Calculated properties

- Co$_{2}$PtNiSi$_{4}$ in Pm: DFT (r2SCAN) electronic density of states near the Fermi level (within about 0.2 eV) 0.221 states/eV per atom
- TaNO in C2/m, +1.6% isotropic strain within the (001) plane: DFT (r2SCAN) V/N 13.8 Å3/atom; vs measured: unstrained TaNO (C2/m): volume 13.51 Å³/atom (diffraction)
- ScInO3 in R3c, +2% biaxial strain in the (0001) plane: DFT-PBEsol strain-induced change in total energy 9.463 meV atom⁻¹, ⟨σ$_{∥}$⟩ (tension positive) 6.316 GPa
- Ba$_{3}$P in P6$_{3}$/mcm, 4 GPa: MACE-MPA-0 (machine-learned potential) lowest Γ-point phonon frequency excluding acoustic modes (imaginary reported as negative) -29.42 cm^-1